Calculated properties

Crystal	Space group	System	expt.	Functional	V/N [Å3/atom]
monoclinic Zr₂W₂N₃	C2/m	-	-	HSE	12
trigonal ZrTa₅C₄	P3m1	-	-	LDA	13
orthorhombic Mn₃Co₄Al	Cmcm	-	-	r²SCAN	11
NiAg2CuIn2	P3m1	-3% biaxial strain in the (0001) plane	-	r²SCAN	16
cubic NiF₃	Pm3̄m	-	-	GGA-PBEsol	13
monoclinic Sc₃Au₂Al₂Zn₂	Cm	-	-	SevenNet-0 (machine-learned potential)	18
trigonal Al₂TeO₆	P3̄1m	+3% isotropic strain within the (112̄0) plane	-	GGA-PBEsol	10
cubic V₃Pt	Pm3̄m	-	volume = 15.04 Å³/atom (diffraction)	rMS-RPBEl	14
monoclinic K₂Fe₂AlGaH₁₂	C2	-	-	GGA-PBEsol	10
rhombohedral HfTi₃C₃Si	R3m	-0.5% [0001] uniaxial strain	-	HSE	12
trigonal MgCd₂Zn₃S₆	P3m1	P3m1 ordering, 29% unlike pairs	-	HSE	22
tetragonal ordered In₀.₂Sc₀.₈N	I4/m	-1.5% isotropic strain within the (001) plane	-	PET-OMat-S (machine-learned potential)	12
trigonal CdZrF₆	P3̄1c	-1.5% isotropic strain within the (0001) plane	-	GGA-PBEsol	16
calcite-type FeBO3	R-3c	-2% uniaxial strain along [0001]	unstrained FeBO3 (R-3c): volume = 8.95 Å³/atom (diffraction)	SevenNet-0 (machine-learned potential)	9
LaRu2Si	Cmcm	-	-	PET-MAD-S 1.6 (machine-learned potential)	19
As6S2Te7	C2/m	-	-	r2SCAN+D3(BJ)	27